* Sn3In12Zr5 [I4/m], H(i) center: DFT-r2SCAN binding energy of a single interstitial H atom -0.71 eV, relaxation volume Ω_rel of an interstitial hydrogen atom 4.5 Å^3, net cell magnetic moment change ΔM for one added H atom 0.00 μ_B
* brownmillerite-type In2Sr2O5: the study of doping limits (r2SCAN, against HSE06's band edges) p-type Fermi level limit above E_v 0.20 eV, depth of the n-type pinning level below the bottom of the conduction band -0.47 eV
* Ir16TiY7O48 [P31m]: DFT-r2SCAN bulk modulus K 177 GPa
* Au5Ta6C4 [R-3m]: DFT-r2SCAN volumetric mass density 16.31 g cm⁻³, ΔE vs. competing phases 21 meV per atom, E_coh 6.81 eV per atom, N(E_F) 0.43 per eV per atom
* Ga2ZnLu2O7 [P6_3mc]: DFT-r2SCAN net magnetization 0.00 μB/atom
* Mg4N2S [Pnma]: r2SCAN+rVV10 shear modulus 75 GPa, E-modulus 184 GPa
* Li2Mo2O7 [P-1]: r2SCAN+U+rVV10 calculated band-gap energy 3.51 eV
* In13CmSe21 [P1]: r2SCAN+rVV10 (remark: the magnetic order is undecided) largest atom-resolved magnetic moment 6.72 μ_B, magnetization 0.09 T, FM stabilisation energy against the most favourable competing order 0.0 meV per magnetic atom
* La2IrAg [P21/m]: DFT-r2SCAN enthalpy of formation -0.58 eV per atom
* WO6S [P2_1/c]: HSE06+D3 calculated band-gap energy 3.25 eV
* MgPtV2O8 [C2/m]: r2SCAN+U bulk modulus K 86 GPa
* ThSmGe2 [Amm2]: DFT-r2SCAN (remark: 4f moments left out) net magnetization 0.00 μB/atom
* Pd4Ta3 [P4/mmm]: DFT-r2SCAN net magnetization 0.00 μB/atom
* TiHfCN [R3m]: DFT-r2SCAN atomic volume 11.0 Å³/atom
* Ti4ZnLiO8(1 1 0) surface [F-43m]: DFT-r2SCAN work function φ 3.63 eV
* ordered CuGa0.5Al0.5O2 [R-3m]: DFT-r2SCAN calculated band-gap energy 1.70 eV; vs measured: CuGa0.5Al0.5O2 (alloy, R-3m): band gap 2.84 eV (optical absorption)